Simulation summary

LiInNF (space group R3m) by PET-MAD-S 1.6 (machine-learned potential) (remark: doubtful: it includes the strain energy of another functional's geometry) -> formation energy -1.27 eV per atom
Cu<sub>2</sub>O (space group Pn-3m) by PBEsol+D3(BJ) -> hole mass (harmonic mean over directions) 0.307 m_e; vs expt.: hole mass 0.58 m_e (cuprite)
TaSi<sub>2</sub> (space group I4/mmm) by DFT-r2SCAN -> density of states within about 0.2 eV of the Fermi level 0.257 states/eV per atom, mean Fermi velocity 8.191 10⁵ m/s
La2ScAlO6 (space group C2/m) by DFT-r2SCAN -> volume 12.1 Å³ per atom